Computed values

Calculations on D0c Pt₃Al with r2SCAN meta-GGA yield a volume per atom of 15 Å3/atom.
With DFT (PBEsol), we obtain for ordered Rb₂AgP₀.₅As₀.₅ (Amm2) a volume per atom of 31 Å3/atom.
Calculations on YSc₂Ti₃Pt₃ (Amm2) with rVV10+SOC yield a volume per atom of 20 Å3/atom.
Calculations on Mg4Zn3CdTe8 (C2) with PET-OMat-S+D3(BJ) (machine-learned potential) yield a volume per atom of 31 Å3/atom.
Calculations on V3W (Cmcm) with r2SCAN meta-GGA yield a volume per atom of 14 Å3/atom.
Calculations on SrPb₄SeS₄ (Imm2) with BEEF-vdW yield a volume per atom of 29 Å3/atom.
Calculations on PdAu₆In₂ (C2/m) with r2SCAN meta-GGA yield a volume per atom of 18 Å3/atom.
Calculations on BiPTe₃ (C2/m) with rev-vdW-DF2 yield a volume per atom of 31 Å3/atom.
With DFT (PBEsol), we obtain for La12PdAuIn4 (P-62m) a volume per atom of 30 Å3/atom.
With PET-OMat-S (machine-learned potential), we obtain for Ti₂Co₃NiSi₄ (C222) a volume per atom of 13 Å3/atom.
Calculations on RuB (P63/mmc) with r2SCAN meta-GGA yield a volume per atom of 10 Å3/atom.
Calculations on Hf3Ru2Ir (P4/mmm) with PET-OMat-S (machine-learned potential) yield a volume per atom of 17 Å3/atom.
Calculations on FeMo₅Co (Amm2) with MACE-MPA-0 (machine-learned potential) yield a volume per atom of 15 Å3/atom.
Calculations on Cs₂PdH₄ (I4/mmm) with HISS yield a volume per atom of 25 Å3/atom.
Calculations on Ac₄Cd₄AsP₃O₄ (I4mm) with r2SCAN meta-GGA yield a volume per atom of 22 Å3/atom.
Experimentally, CsAuO (I4/mmm) has a volume of 26.54 Å³/atom (diffraction). Calculations on CsAuO (I4/mmm) with r2SCAN+D3(BJ)-ATM yield a volume per atom of 27 Å3/atom.
Calculations on BaCuO2 (P4/mmm) with SevenNet-0 (machine-learned potential) yield a volume per atom of 16 Å3/atom.
With DFT (PBEsol), we obtain for TiTaNbMo₆ (Fmm2) a volume per atom of 16 Å3/atom.
Calculations on V3WAl2C2 (P3m1) with DFT (PBEsol) yield a volume per atom of 12 Å3/atom.
With DFT-LDA, we obtain for Mg₂PdIn (P4/mmm) a volume per atom of 17 Å3/atom.
With DFT (PBEsol), we obtain for SrPd₂In (R3̄m) a volume per atom of 23 Å3/atom.
With HSE06 hybrid DFT, we obtain for ordered Cs₀.₅Rb₀.₅BaAs₀.₅Sb₀.₅ (P4mm) a volume per atom of 49 Å3/atom.
With r2SCAN meta-GGA, we obtain for HfZr₂PdNiCuAl₃ (Pm) a volume per atom of 17 Å3/atom.
With DFT (PBEsol), we obtain for La₂Ni₂In (P4/mbm) a volume per atom of 22 Å3/atom.
Calculations on Hf₄Nb₃WC₆ (P1) with DFT (PBEsol) yield a volume per atom of 13 Å3/atom.
Calculations on LiC6 (P6/mmm) with r2SCAN meta-GGA yield a volume per atom of 8 Å3/atom.
With DFT (PBEsol), we obtain for ordered Rb₀.₅Na₀.₅MgBi (P4mm) a volume per atom of 33 Å3/atom.
With r2SCAN meta-GGA, we obtain for ordered LaAl₀.₅Ga₀.₅O₃ (P2₁/c) a volume per atom of 11 Å3/atom.
With r2SCAN meta-GGA, we obtain for ordered AgZnIn₀.₇₅Ga₀.₂₅ (P3m1) a volume per atom of 18 Å3/atom.
With DFT (PBEsol), we obtain for KTlHgSnTe₄ (I222) a volume per atom of 32 Å3/atom.
Calculations on ordered Zr₀.₅Ti₁.₅CoNiGe₂ (Pm) with r2SCAN meta-GGA yield a volume per atom of 14 Å3/atom.
With r2SCAN meta-GGA, we obtain for Ta₅W₄Al (P4/mmm) a volume per atom of 17 Å3/atom.